| crystal | symmetry | measured | functional | result |
|---|---|---|---|---|
| Cs2CuBrCl6 | I4/mmm | - | r2SCAN+rVV10 | hydrostatic pressure coefficient of the energy gap -62.4 meV/GPa; theoretical hydrostatic deformation potential of the gap (dE_g/dlnV) 1.15 eV; theoretical hydrostatic deformation potential of the lowest direct gap (dE/d ln V) 1.15 eV; bulk modulus under hydrostatic loading 18.5 GPa |
| LiMn2O4 | C2/m | LiMn2O4 (cubic spinel, Fd-3m): bulk modulus = 119 GPa (powder, 300 K, high-pressure synchrotron XRD) | r2SCAN+U | hydrostatic pressure coefficient of the energy gap -3.2 meV/GPa; theoretical hydrostatic deformation potential of the gap (dE_g/dlnV) 0.43 eV; theoretical hydrostatic deformation potential of the lowest direct gap (dE/d ln V) 1.45 eV; logarithmic volume derivative of the magnetic moment 0.29; bulk modulus under hydrostatic loading 132 GPa |
| RbNbTeO6 | Imma | - | r2SCAN meta-GGA | hydrostatic pressure coefficient of the energy gap 48.8 meV/GPa; theoretical hydrostatic deformation potential of the gap (dE_g/dlnV) -6.05 eV; theoretical hydrostatic deformation potential of the lowest direct gap (dE/d ln V) -6.15 eV; bulk modulus under hydrostatic loading 124 GPa |
| cubic NbRhGe | No. 216 | - | r2SCAN meta-GGA | hydrostatic pressure coefficient of the energy gap -2.5 meV/GPa; theoretical hydrostatic deformation potential of the gap (dE_g/dlnV) 0.48 eV; theoretical hydrostatic deformation potential of the lowest direct gap (dE/d ln V) 0.33 eV; bulk modulus under hydrostatic loading 189 GPa |
| Zn4P6N12S | I-43m | - | r2SCAN meta-GGA | hydrostatic pressure coefficient of the energy gap 47.8 meV/GPa; theoretical hydrostatic deformation potential of the gap (dE_g/dlnV) -7.90 eV; theoretical hydrostatic deformation potential of the lowest direct gap (dE/d ln V) -8.27 eV; bulk modulus under hydrostatic loading 165 GPa |
| orthorhombic Ca2ZrS4 | No. 55 | - | r2SCAN meta-GGA | hydrostatic pressure coefficient of the energy gap -39.7 meV/GPa; theoretical hydrostatic deformation potential of the gap (dE_g/dlnV) 2.46 eV; theoretical hydrostatic deformation potential of the lowest direct gap (dE/d ln V) 2.46 eV; bulk modulus under hydrostatic loading 61.9 GPa |
| K2Zn4Mn2Si4O15 | Imm2 | - | r2SCAN+U | hydrostatic pressure coefficient of the energy gap 8.7 meV/GPa; theoretical hydrostatic deformation potential of the gap (dE_g/dlnV) -0.91 eV; theoretical hydrostatic deformation potential of the lowest direct gap (dE/d ln V) -0.88 eV; logarithmic volume derivative of the magnetic moment 0.06; bulk modulus under hydrostatic loading 105 GPa |
| monoclinic RbZn(HSeO3)2Cl | No. 13 | - | r2SCAN meta-GGA | hydrostatic pressure coefficient of the energy gap -9.3 meV/GPa; theoretical hydrostatic deformation potential of the gap (dE_g/dlnV) 0.23 eV; theoretical hydrostatic deformation potential of the lowest direct gap (dE/d ln V) 0.24 eV; bulk modulus under hydrostatic loading 24.2 GPa |
| BaMnSnS4 | Fdd2 | - | r2SCAN+rVV10 | hydrostatic pressure coefficient of the energy gap -19.6 meV/GPa; theoretical hydrostatic deformation potential of the gap (dE_g/dlnV) 0.72 eV; theoretical hydrostatic deformation potential of the lowest direct gap (dE/d ln V) 0.55 eV; logarithmic volume derivative of the magnetic moment 0.04; bulk modulus under hydrostatic loading 36.5 GPa |
| rhombohedral CaTiO3 | No. 148 | CaTiO3 (perovskite, Pnma): bulk modulus = 177 GPa (isotropic aggregate) | r2SCAN meta-GGA | hydrostatic pressure coefficient of the energy gap 10.8 meV/GPa; theoretical hydrostatic deformation potential of the gap (dE_g/dlnV) -1.60 eV; theoretical hydrostatic deformation potential of the lowest direct gap (dE/d ln V) -1.63 eV; bulk modulus under hydrostatic loading 148 GPa |
| orthorhombic Na2ZnBr4 | No. 62 | - | r2SCAN+rVV10 | hydrostatic pressure coefficient of the energy gap 31.0 meV/GPa; theoretical hydrostatic deformation potential of the gap (dE_g/dlnV) -0.55 eV; theoretical hydrostatic deformation potential of the lowest direct gap (dE/d ln V) -0.55 eV; bulk modulus under hydrostatic loading 17.8 GPa |
| monoclinic LiSr3MoO6 | No. 15 | - | r2SCAN+U | hydrostatic pressure coefficient of the energy gap -15.8 meV/GPa; theoretical hydrostatic deformation potential of the gap (dE_g/dlnV) 1.62 eV; theoretical hydrostatic deformation potential of the lowest direct gap (dE/d ln V) 1.60 eV; logarithmic volume derivative of the magnetic moment 0.16; bulk modulus under hydrostatic loading 103 GPa |
| orthorhombic Ba2ZrSeS3 | No. 71 | - | r2SCAN+rVV10 | hydrostatic pressure coefficient of the energy gap -19.0 meV/GPa; theoretical hydrostatic deformation potential of the gap (dE_g/dlnV) 1.12 eV; theoretical hydrostatic deformation potential of the lowest direct gap (dE/d ln V) 2.14 eV; bulk modulus under hydrostatic loading 59.1 GPa |
| Ag2FeGaO4 | P-3m1 | - | r2SCAN+U | hydrostatic pressure coefficient of the energy gap 11.4 meV/GPa; theoretical hydrostatic deformation potential of the gap (dE_g/dlnV) -1.70 eV; theoretical hydrostatic deformation potential of the lowest direct gap (dE/d ln V) -1.80 eV; logarithmic volume derivative of the magnetic moment 0.06; bulk modulus under hydrostatic loading 149 GPa |
| orthorhombic AgF2 | No. 60 | - | r2SCAN+rVV10 | hydrostatic pressure coefficient of the energy gap 9.1 meV/GPa; theoretical hydrostatic deformation potential of the gap (dE_g/dlnV) -0.34 eV; theoretical hydrostatic deformation potential of the lowest direct gap (dE/d ln V) -0.17 eV; logarithmic volume derivative of the magnetic moment -0.32; bulk modulus under hydrostatic loading 36.9 GPa |
| monoclinic Sr6TiRu2O12 | No. 12 | - | r2SCAN meta-GGA | hydrostatic pressure coefficient of the energy gap -0.2 meV/GPa; theoretical hydrostatic deformation potential of the gap (dE_g/dlnV) 0.03 eV; logarithmic volume derivative of the magnetic moment 0.30; bulk modulus under hydrostatic loading 142 GPa |